DFT results

compound; space group; case; theory; remark; result; observed
tetragonal potassium hexachlorostannate; -; -; MACE-MPA-0+D3(BJ) (machine-learned potential); -; formation enthalpy -1.73 eV/atom; K2SnCl6 (Fm-3m): formation enthalpy -1518 kJ/mol, or -1.748 eV/atom (single crystal, 298 K)
La4N2Se3; Pnnm; -; DFT-PBE; -; average volume per atom 26.3 Å³/atom; -
LiBaGaF6; P-31c; -; DFT-PBE; -; "a-axis lattice constant 5.326 angstrom; c-axis length 11.18 angstrom; theoretical density 3.965 g/cm^3; avg. NN distance r_NN 2.026 angstrom; smallest first-neighbour distance of gallium 1.933 angstrom; d_max from Ga to its first coordination shell 1.933 angstrom"; -
InSbTe3; -; ultrathin sheet; DFT-PBEsol; -; softest optical mode frequency at q = 0 (negative if unstable) 21.45 cm^-1; -
MgAl; R-3m; -; DFT (LDA); -; "DOS near E_F (about ±0.2 eV) 0.366 states/eV per atom; mean magnitude of the group velocity on the Fermi surface 12.92 10⁵ m/s"; -
titanium orthosilicate (TiSiO4); #186; -; AM05; doubtful; directional harmonic mean hole mass ⟨1/m_h*⟩⁻¹ 1.601 m₀; -
Y3Sc2In3N8; #6; uniaxial strain ∥ [010]: +3%, transverse dimensions constant; HSEsol; -; calculated bandgap 2.13 eV; -
WMoN2; #58; -1.6% (001) biaxial strain; PET-OMat-S (machine-learned potential); -; "strain energy 11.13 meV/atom; avg. in-plane stress (+ = tension) -10.86 GPa"; -
hexagonal lithium antimonide; -; -; HSE06@PBE; -; calculated smallest direct gap 2.475 eV; Li3Sb (Fm-3m): smallest direct gap 3.1 eV (film, optical)
ZnNSe3; #12; -; vdW-DF-cx; -; DOS near E_F (about ±0.2 eV) 0.245 states/eV per atom; -
L10 NiFe; #123; -; MEAM (force field); -; B_0 180 GPa; -
Al3As2Sb; #10; -; PET-MAD-S 1.6 (machine-learned potential); -; "Voigt–Reuss–Hill shear modulus 39.29 GPa; Young's modulus (Voigt–Reuss–Hill average) 100.8 GPa; Poisson's ratio (Voigt–Reuss–Hill average) 0.282; longitudinal wave velocity of the polycrystalline aggregate 5.165 km s⁻¹; shear sound speed (polycrystalline) 2.845 km s⁻¹; Debye temperature from elastic constants 347.2 K"; -
Co2PtNi9; #123; -; MACE-MPA-0 (machine-learned potential); -; "Voigt–Reuss–Hill shear modulus 102.6 GPa; Young's modulus (Voigt–Reuss–Hill average) 266.8 GPa; elastic modulus C11 313.5 GPa; elastic modulus C12 176.4 GPa; elastic modulus C13 176.7 GPa; elastic modulus C33 311.2 GPa"; -
RbBe2BO3F2; #155; -; DFT-PBE; without LO-TO splitting; highest phonon wavenumber at q = 0 (without LO–TO splitting) 1266 cm^-1; -
Mn2FeNi; #123; -; DFT-PBE; -; net magnetization 1.90 μ_B/atom; -
ScAlN2; #156; at 10 GPa; DFT-PBEsol; -; "a-axis lattice constant 3.460 angstrom; c-axis length 4.262 angstrom; theoretical density 3.757 g/cm^3; avg. NN distance r_NN 1.997 angstrom; smallest first-neighbour distance of scandium 1.997 angstrom; d_max from Sc to its first coordination shell 2.130 angstrom"; -
Ta3CN2; #44; +1% (001) biaxial strain; MACE-MPA-0 (machine-learned potential); -; average volume per atom 11.7 Å³/atom; -
WMoS4; R3m; +1.2% biaxial strain in the (0001) plane; MACE-MPA-0+D3(BJ) (machine-learned potential); -; average volume per atom 17.9 Å³/atom; -
GeSb2S2Te2; #44; -; PET-OMat-S (machine-learned potential); -; formation enthalpy -0.07 eV/atom; -
In4Br7; #166; -; DFT-PBEsol; -; formation enthalpy -0.85 eV/atom; -
ZnIn2Te4; I-4; -1% biaxial strain in the (001) plane; HSE06@PBE; -; calculated bandgap 1.59 eV; unstrained ZnIn2Te4 (I-4): band gap 1.4 eV (roughly, a direct gap, at an unstated temperature, by optical absorption)
Fe2InO4; R-3m; +1.5% biaxial strain in the (0001) plane; PET-OMat-S (machine-learned potential); -; average volume per atom 12.7 Å³/atom; -
Ba2TiSnO6; #123; -1.6% (100) biaxial strain; DFT-HSE06; doubtful: it includes the strain energy of another functional's geometry; strain energy -3.275 meV/atom; -
Rb4SnS4; #215; -; DFT-PBE; -; calculated smallest direct gap 1.927 eV; -